First-principles data

When hexagonal AuCuFe$_2$O$_4$ (P$\bar{6}$m2) is calculated with PBEsol (remark: doubtful: it relaxed to a cell whose proportions differ from the given one's by over 8%), the average volume per atom is 10 A^3/atom.
When Ni4Pd3In3 (P2/m) is calculated with r2SCAN, the average distance from the Pd site to the atoms in its nearest-neighbour shell is 2.779 angstrom.
We ran N12 on tetragonal Ta$_2$CoPt$_2$CuAl$_2$ (P$\bar{4}$m2) (remark: doubtful: it includes the strain energy of another functional's geometry) and found that its ΔE$_f$ is -0.4 eV/atom.
When tetragonal MnS (P4$_2$/mnm) (cell parameters taken from CdS) is calculated with PBEsol, the C44 is 16.54 GPa, the max. atomic spin moment m$_s$ is 4.416 μ_B, the VRH Poisson's ratio is 0.271, the polycrystalline longitudinal sound velocity is 4.435 km s⁻¹, the v$_t$ (polycrystal) is 2.487 km s⁻¹ and the Debye temperature derived from elastic moduli is 277.6 K. Experiment gives unstrained MnS (NaCl type, Fm-3m) a Debye temperature of 299 K (298 K, diffraction, X-ray Debye-Waller factors). Experiment gives unstrained MnS (α, Fm-3m) an ordered moment of 5 μB (for Mn, low temperature, neutron diffraction).
When tetragonal Hf$_2$FeIn (P4/mmm) is calculated with PBEsol, the DOS within ~0.2 eV of E$_F$ is 0.971 states/eV per atom.
We ran r2SCAN on FeCo2Sn (P4/mmm) (+0.8% biaxial strain in the (001) plane) and found that its magnetic moment per atom is 1.5 μ_B/atom. As measured, FeCo2Sn (Fm-3m) has a saturation moment per atom of 1.295 μB (film, 5 K, magnetometry).
We ran MACE-MPA-0 (machine-learned potential) on tetragonal Ce$_2$CuRh$_5$B$_2$ (I4/mmm) (remark: without LO-TO splitting) and found that its highest Γ-point phonon frequency is 558 1/cm.
We ran PBEsol on monoclinic Sc$_4$SeS$_4$ (C2/m) and found that its average volume per atom is 20 A^3/atom.
We ran r2SCAN+D3(BJ) on SnGeSSe3 (P3m1) (+2.4% biaxial strain in the (0001) plane, other dimensions held) and found that its strain energy is 12.77 meV per atom and its average in-plane normal stress (+ tensile, − compressive) is 3.442 GPa.
When C3H20N4O10 (Fmm2) (at 3 GPa) is calculated with r2SCAN+D3(BJ)-ATM (remark: doubtful), the hole eff. mass (directional harmonic avg.) is 5.142 m0.
We ran LAK on tetragonal MnRh$_2$In (P4/mmm) (ε$_{biax}$ = +1% in the (001) plane) and found that its DOS within ~0.2 eV of E$_F$ is 0.264 states/eV per atom, its mean Fermi velocity ⟨v$_F$⟩ is 6.592 10⁵ m/s, its spin polarization near E$_F$ is 9.93 % and its max. atomic spin moment m$_s$ is 4.006 μ_B.
When CsCl-type CoSi (Pm$\bar{3}$m) (+1% [111] uniaxial strain, lateral dimensions fixed) is calculated with PBEsol, the DOS within ~0.2 eV of E$_F$ is 0.903 states/eV per atom, the mean Fermi velocity ⟨v$_F$⟩ is 2.458 10⁵ m/s, the spin polarization near E$_F$ is -55.07 %, the max. atomic spin moment m$_s$ is 0.486 μ_B, the strain energy is 0.990 meV per atom and the σ (uniaxial, tension positive) is 3.210 GPa.
We ran PBEsol on orthorhombic CoIn$_2$ (Fddd) (under 7.5 GPa) and found that its average volume per atom is 17 A^3/atom. Measurements on CoIn2 (Fddd) at ambient pressure find a volume of 18.46 Å³/atom (diffraction).
When Mg3CrN4 (C2/m) is calculated with PBEsol, the theoretical lowest direct band-gap energy E$_{dir}$ is 1.322 eV.
We ran PBEsol on monoclinic Pd$_2$CoSn$_4$ (C2/m) (ε$_{biax}$ = -1.5% in the (001) plane) and found that its DOS within ~0.2 eV of E$_F$ is 0.439 states/eV per atom, its strain energy is 3.624 meV per atom and its average in-plane normal stress (+ tensile, − compressive) is -2.097 GPa.
When LaCuNb2O7Cl (P4/mmm) is calculated with r2SCAN, the ΔE$_f$ is -2.7 eV/atom.